Simulation summary

compound & symmetry & case & functional & remark & result & lab value \\
\hline
Pb5ZnSeTe5 & P3m1 & - & LAK & - & hole mass (harmonic mean over directions) 0.672 m_e & - \\
C2H8ClN5O & P-1 & -1.5% uniaxial strain along [001] & DFT (LDA) & - & hole mass (harmonic mean over directions) 3.772 m_e & - \\
Ni2SiO4 & Fd-3m & +2% biaxial strain in the (001) plane & DFT (r2SCAN) & - & hole mass (harmonic mean over directions) 1.335 m_e; largest spin moment on one atom 1.668 μB; energy relative to the unstrained cell 8.543 meV/atom; mean in-plane stress, positive in tension 7.356 GPa & Ni2SiO4 (Pnma): ordered moment = 2.08 μB (for Ni, the larger of two sites' moments, at 2 K, by neutron diffraction, on a powder) \\
monoclinic Bi$_{4}$SrBaO$_{12}$ & C2/m & +1.6% biaxial strain parallel to (001) & optPBE-vdW & doubtful & hole mass (harmonic mean over directions) 4.230 m_e & - \\
tetragonal CsHI$_{2}$ & I4/mcm & - & DFT (PBEsol) & - & hole mass (harmonic mean over directions) 0.821 m_e; shear modulus (Hill average) 4.33 GPa; Young's modulus (Hill average) 11.22 GPa; elastic constant C11 15.27 GPa; elastic constant C12 8.21 GPa & - \\
monoclinic Cd$_{2}$SO$_{4}$ & P2/c & - & LDA+U & - & hole mass (harmonic mean over directions) 0.500 m_e & - \\
tetragonal SnZnAg$_{2}$S$_{4}$ & P-42c & - & DFT (PBEsol) & doubtful: the gap is so narrow that the bands may be inverted & hole mass (harmonic mean over directions) 0.154 m_e & - \\
trigonal SnPb$_{5}$S$_{3}$Te$_{3}$ & P3m1 & [0001] axis strained uniaxially by -1.2% & GLLB-SC & - & hole mass (harmonic mean over directions) 0.184 m_e & - \\
monoclinic Re$_{2}$Nb$_{2}$S$_{7}$Te & Pm & [010] axis strained uniaxially by +1% & r²SCAN+rVV10 & - & hole mass (harmonic mean over directions) 1.062 m_e & - \\
MgGeO$_{3}$ ilmenite & - & [1-100] axis strained uniaxially by -1% & AM05 & doubtful & hole mass (harmonic mean over directions) 1.727 m_e & - \\
Ta3NbO10 & Cm & at 8 GPa & TM & doubtful & hole mass (harmonic mean over directions) 2.671 m_e & - \\
trigonal PbInLuCl$_{6}$ & P312 & - & DFT (PBEsol) & - & hole mass (harmonic mean over directions) 1.759 m_e & - \\
orthorhombic WHgO$_{4}$ & Cmcm & - & DFT (PBEsol) & - & hole mass (harmonic mean over directions) 1.570 m_e & - \\
rhombohedral ZrPbLa$_{2}$O$_{6}$ & R3 & - & DFT (r2SCAN) & doubtful & hole mass (harmonic mean over directions) 2.959 m_e & - \\
tetragonal K$_{3}$CsS$_{2}$ & P-4m2 & in the CsRb$_{3}$S$_{2}$ lattice & DFT (PBEsol) & - & hole mass (harmonic mean over directions) 2.400 m_e; shear modulus (Hill average) 5.78 GPa; Young's modulus (Hill average) 14.93 GPa; elastic constant C11 20.44 GPa; elastic constant C12 10.72 GPa & - \\
rhombohedral Pb$_{5}$Se$_{4}$Te & R3m & - & DFT (PBEsol) & - & hole mass (harmonic mean over directions) 0.499 m_e & - \\
normal spinel Al$_{2}$MgO$_{4}$ & - & -0.5% biaxial strain parallel to (110) & DFT (PBEsol) & doubtful & hole mass (harmonic mean over directions) 2.313 m_e & - \\
trigonal HgMg$_{5}$S$_{4}$Se$_{2}$ & P3m1 & -1.5% biaxial strain parallel to (11-20) & LAK & - & hole mass (harmonic mean over directions) 0.566 m_e; median energy of the optical transitions 7.213 eV & - \\
triclinic C$_{3}$H$_{3}$N$_{7}$S$_{3}$ & P-1 & - & HSE06+D3(BJ) & doubtful & hole mass (harmonic mean over directions) 5.632 m_e & - \\
orthorhombic Ga$_{5}$InP$_{6}$ & Pmm2 & +1.5% shear, axes [100] and [010] & DFT (PBEsol) & - & hole mass (harmonic mean over directions) 0.225 m_e; energy relative to the unstrained cell 0.501 meV/atom; shear stress 0.506 GPa & - \\
monoclinic SnPb$_{2}$CaTe$_{3}$S & Pm & - & SCAN & doubtful & hole mass (harmonic mean over directions) 0.139 m_e & - \\
Si2H7NS & Cc & -0.75% biaxial strain in the (001) plane & DFT (LDA) & doubtful: the cells may differ in a second way, such as a distortion that only some of them made, so their differences needn't come from the stated change & hole mass (harmonic mean over directions) 1.420 m_e & - \\
NaCN & Cc & at 0.5 GPa & DFT (PBEsol) & doubtful & hole mass (harmonic mean over directions) 3.088 m_e & - \\
orthorhombic AlScBa$_{3}$O$_{6}$ & Cmmm & - & DFT (r2SCAN) & - & hole mass (harmonic mean over directions) 1.329 m_e; energy relative to the Cmcm order 2.462 meV/atom & - \\
tetragonal GeSc$_{2}$Te$_{4}$ & I-4m2 & - & optB88-vdW & doubtful: the gap is so narrow that the bands may be inverted & hole mass (harmonic mean over directions) 0.423 m_e & - \\
C2H6Zn & P21/c & - & rMGGAC & doubtful & hole mass (harmonic mean over directions) 2.724 m_e & - \\
rhombohedral Ag$_{3}$AsSe$_{3}$ & R3c & +1.5% biaxial strain parallel to (0001) & DFT (PBEsol) & - & hole mass (harmonic mean over directions) 0.344 m_e; energy relative to the unstrained cell 1.718 meV/atom; mean in-plane stress, positive in tension 0.909 GPa & - \\
33R-SiC & - & pressurized to 12 GPa & GFN1-xTB (tight binding) & - & hole mass (harmonic mean over directions) 0.946 m_e & SiC (4H, P63mc) at ambient pressure: hole mass = 1 m_e (300 K) \\
triclinic C$_{6}$H$_{12}$N$_{4}$O$_{8}$Ge & P-1 & - & rVV10 & doubtful & hole mass (harmonic mean over directions) 5.702 m_e & - \\
rhombohedral Mg$_{2}$SrP$_{2}$O$_{8}$ & R-3 & in the SrMg$_{2}$As$_{2}$O$_{8}$ lattice & mBEEF & doubtful & hole mass (harmonic mean over directions) 3.155 m_e & - \\
triclinic C$_{5}$H$_{4}$N$_{2}$O$_{3}$S$_{2}$ & P-1 & - & DFT (r2SCAN) & - & hole mass (harmonic mean over directions) 1.849 m_e & - \\
orthorhombic VMgO$_{3}$ & Cmcm & - & LDA+U & doubtful & hole mass (harmonic mean over directions) 6.022 m_e & - \\